Simulation summary

compound; space group; case; expt.; functional; volume per atom [A^3/atom]
ordered PbS0.2Se0.2Te0.6; No. 107; uniaxial [001] strain of -1.6%; -; DFT-LDA; 29
Au1 Cu1 Sn2; No. 164; (0001) in-plane biaxial strain of +0.8%; -; DFT-LDA; 20
Al3 Co2 Ni1; No. 164; -; -; DFT (PBE); 12
α-Li3N; -; uniaxial [0001] strain of +1%; unstrained Li3N (P6/mmm): volume = 11.36 Å³/atom (diffraction); BLYP; 11